Calculated properties

Within a Pourbaix diagram (r2SCAN+rVV10, with tabulated energies of ions and oxides), tetragonal Li2CuSn2 (No. 141) (pH: 7) is found to have a Pourbaix decomposition energy at pH 7 and 1.23 V of 3.77 eV atom⁻¹, a fraction of non-O, non-H atoms dissolved or released as gas at pH 7 and 1.23 V of 40 % and a volume ratio of oxygen-containing solid products to the parent phase at pH 7 and 1.23 V of 1.0.
tetragonal Sr4V3O10 (No. 139) (pH: 7) was studied in a Pourbaix diagram (r2SCAN, with tabulated energies of ions and oxides), where its Pourbaix decomposition energy at pH 7 and 1.23 V equals 0.37 eV atom⁻¹, its fraction of non-O, non-H atoms dissolved or released as gas at pH 7 and 1.23 V equals 100 % and its volume ratio of oxygen-containing solid products to the parent phase at pH 7 and 1.23 V equals 0.0.